DFT results

| Compound | Space group | Case | measured | Theory | Remark | Result |
|---|---|---|---|---|---|---|
| Zr3NbGa2C2 | P3m1 | - | - | PBEsol+DMFT | - | largest lasting moment of a d shell in the paramagnet 0.092 μB; largest instantaneous moment of a d shell 1.695 μB; mass enhancement of the quasiparticles 1.030 |
| Al5As4Sb | I-4 | - | - | PBEsol | - | elastic constant C13 51.04 GPa; elastic constant C33 101.4 GPa; elastic constant C44 47.90 GPa; Poisson's ratio (Hill average) 0.269; Vickers hardness (empirical estimate) 5.581 GPa; longitudinal speed of sound in a polycrystal 5.513 km/s |
| WV2Si6 | C222, No. 21 | - | - | mBEEF | - | volume 12.6 Å³/atom |
| Mg2CdZnSeS3 | Cm, No. 8 | - | - | vdW-DF-C09 | - | mean electron effective mass 0.18 m_e |
| CoCuPd8 | Cmmm, No. 65 | - | - | SevenNet-0 (machine-learned potential) | - | lowest optical phonon at the zone centre (negative if imaginary) 78.63 cm⁻¹ |
| MoO3-II | P21/m | +1.5% uniaxial strain along [001] | unstrained MoO3 (orthorhombic alpha, Pnma): highest zone-centre phonon = 996 cm⁻¹ (300 K, micro-Raman) | optB88-vdW | without LO-TO splitting | highest zone-center phonon frequency 996 cm-1 |
| Al6PAs5 | P-4m2, No. 115 | - | - | PBEsol | - | mean electron effective mass 0.31 m_e |
| Ruddlesden–Popper Sr3Ti2O7 | I4/mmm | +1.6% biaxial strain in the (001) plane | unstrained Sr3Ti2O7 (layered perovskite, I4/mmm): band gap = 3.2 eV | AK13 | - | calculated band gap 2.31 eV |